Simulation summary

We ran BLYP on half-Heusler yttrium palladium bismuthide (space group #216) (remark: without LO-TO splitting) and found that its ω_max(Γ) is 138 cm⁻¹.
When wurtzite magnesium oxide (+3% biaxial strain in (11-20), no Poisson relaxation) is calculated with MACE-MPA-0 (machine-learned potential) (remark: without LO-TO splitting), the ω_max(Γ) is 481 cm⁻¹. Experimentally, unstrained MgO (rocksalt, Fm-3m) has a highest zone-centre phonon of 401 cm⁻¹ (powder, IR absorption).
When YAlN2 (space group C2/m) is calculated with PBEsol (remark: without LO-TO splitting), the ω_max(Γ) is 793 cm⁻¹.
We ran PET-OMat-S (machine-learned potential) on Pd2AgLi (space group #225) (constrained to the Pd2AgCu lattice) (remark: without LO-TO splitting) and found that its ω_max(Γ) is 323 cm⁻¹.
We ran r2SCAN on a sheet of GaSe (gallium selenide) (+1% uniaxial strain along the shortest lattice vector) (remark: without LO-TO splitting) and found that its ω_max(Γ) is 307 cm⁻¹.
When cubic strontium stannate (space group #221) is calculated with rSCAN (remark: without LO-TO splitting), the ω_max(Γ) is 714 cm⁻¹.
We ran LDA on Na3PS4 (sodium thiophosphate) (space group #114) (remark: without LO-TO splitting) and found that its ω_max(Γ) is 551 cm⁻¹. When it is measured, the highest zone-centre phonon is 570 cm⁻¹ (powder, 100 K, Raman).
We ran rVV10 on Pb2OSe (space group #115) (constrained to the Pb2OS lattice) (remark: without LO-TO splitting) and found that its ω_max(Γ) is 174 cm⁻¹.
We ran PBEsol on 2H-copper scandium oxide (space group #194) (remark: without LO-TO splitting) and found that its ω_max(Γ) is 740 cm⁻¹.
When ordered AlP0.5As0.5 (space group #115) (under +3.6% shear between [100] and [001]) is calculated with PET-MAD-S 1.6 (machine-learned potential) (remark: without LO-TO splitting), the ω_max(Γ) is 414 cm⁻¹.
When rock-salt zirconium nitride (space group #225) is calculated with LDA (remark: without LO-TO splitting), the ω_max(Γ) is 507 cm⁻¹.
When ZrMoN2 (space group P-3m1) is calculated with LDA (remark: without LO-TO splitting), the ω_max(Γ) is 588 cm⁻¹.
We ran PET-MAD-S 1.6 (machine-learned potential) on TiRu2Ag (space group #123) (remark: without LO-TO splitting) and found that its ω_max(Γ) is 245 cm⁻¹.
When MgYGaSnN4 (space group Pm) is calculated with PBEsol (remark: without LO-TO splitting), the ω_max(Γ) is 646 cm⁻¹.
We ran PBEsol on α-lithium aluminate (biaxially strained by -2.4% in the (0001) plane) (remark: without LO-TO splitting) and found that its ω_max(Γ) is 746 cm⁻¹.
When hexagonal diamond Sn (space group P63/mmc) (-1% biaxial strain in the (11-20) plane) is calculated with GFN1-xTB (tight binding) (remark: without LO-TO splitting), the ω_max(Γ) is 226 cm⁻¹. In the lab, unstrained Sn (β-Sn, I41/amd) shows a highest zone-centre phonon of 132.5 cm⁻¹ (Γ5 mode, neutron scattering).